Computed values

ordered Hf0.75Ti0.25NiGe (P-43m, No. 215) by DFT (r2SCAN) -> V/N 16.0 Å^3/atom
HBO (Pmmn, No. 59) by HSE06+D3 -> V/N 10.4 Å^3/atom
calcium yttrium silicide (Ca3YSi4) (Pmm2, No. 25) by DFT (r2SCAN) -> V/N 23.0 Å^3/atom
NaGa(BO3)F (P-6) by r²SCAN+rVV10 -> V/N 11.4 Å^3/atom
YBi2Se4 (R-3m) by r²SCAN+D4 -> V/N 29.4 Å^3/atom
CsPt9CuSiAs2 (Amm2, No. 38) by DFT (r2SCAN) -> V/N 18.3 Å^3/atom
Be3AlTi4N7 (P3m1) by DFT (PBEsol) -> V/N 8.6 Å^3/atom
hafnium vanadium oxide (HfVO3) (Pnma, No. 62) by r²SCAN+U -> V/N 11.1 Å^3/atom
Zn4Al13O22(NO2)2F (P-1, No. 2) by r²SCAN+rVV10 -> V/N 9.7 Å^3/atom
indium tin telluride (In2Sn2Te3) (R-3m, No. 166) by r²SCAN+rVV10 -> V/N 31.9 Å^3/atom
SiSF8 (P21/m) by r²SCAN+rVV10 -> V/N 13.2 Å^3/atom
intermetallic Rh3Cu2Al5 (R-3m, No. 166) by DFT (r2SCAN) -> V/N 13.2 Å^3/atom
NaCu2AsS4 (Pmn2_1, No. 31) by DFT (r2SCAN) -> V/N 20.3 Å^3/atom
NiCr2O7 (P21/c) by r²SCAN+U -> V/N 14.8 Å^3/atom
CsCl-type LaMg by DFT (PBEsol) -> V/N 29.9 Å^3/atom; vs experiment: volume = 31.29 Å³/atom (diffraction)
MgGa2SiP4 (I-42m) by hybrid DFT (HSE06) -> V/N 20.6 Å^3/atom